DFT results

compound; space group; system; experiment; method; calculated direct band gap [eV]
cubic K2Te; Fm-3m; based on the r²SCAN-rVV10 crystal structure; -; TASK; 4.82
benitoite (BaTiSi3O9); -; -; -; r²SCAN+D4; 3.75
defect stannite HgIn2Te4; -; based on the r²SCAN-rVV10 crystal structure; band gap = 0.9 eV (defect stannite, single crystal, 300 K, direct, E perpendicular to c, electroreflectance); G0W0@r²SCAN, plus r²SCAN's shift by spin-orbit coupling; 1.09
orthorhombic BaLa2In2S7; Pbam; single point on the r2SCAN geometry; -; an optimally tuned hybrid with spin-orbit coupling; 2.65
defect chalcopyrite HgGa2Se4; I-4; on the r2SCAN+rVV10 structure; smallest direct gap = 1.95 eV (thiogallate, 300 K, optical); G0W0@r²SCAN; 2.13
AgVO2(IO3)2; Pccn; on the r2SCAN structure; -; HSE06; 2.72
diamond (C); -; single point on the r2SCAN geometry; smallest direct gap = 7.02 eV (diamond, single crystal, 295 K, reflectance); HISS; 7.78
orthorhombic Cs2AgVS4; Fddd; based on the r²SCAN-rVV10 crystal structure; -; HSE06; 2.60
orthorhombic Co2SiO4; Pnma; -; -; HSEsol; 3.89
monoclinic Ba3Sr2Ti5O15; C2/m; single point on the r2SCAN geometry; Ba0.6Sr0.4TiO3 (alloy, Pm-3m): smallest direct gap = 3.55 eV (film, optical transmission); DD-RSH-CAM with spin-orbit coupling; 4.25
ZnSO4·7H2O; P212121; -; -; PBE0; 7.49
Hg3AsS4Br; P63mc; -; -; r²SCAN-L; 1.78
pyrochlore Y2Ti2O7; Fd-3m; single point on the r2SCAN geometry; -; HISS; 5.32
orthorhombic Bi2I4O13; P212121; single point on the r2SCAN geometry; -; r²SCAN0; 5.47
Pb2Nb2O3(SeO3)4; C2/c; -; -; HSE06; 4.04
cyclohexasulfur (S); -; -; -; HSE06+D3; 3.10